Simulation summary

DFT (PBEsol) run on InSe (indium monoselenide) in Pnnm finished: energy of formation = -0.47 eV/atom; vs experiment: InSe (R3m): formation enthalpy = -118 kJ/mol (at 298 K)
PET-OMat-S (machine-learned potential) run on CoIrSi4 in P4/mmm finished: energy of formation = -0.46 eV/atom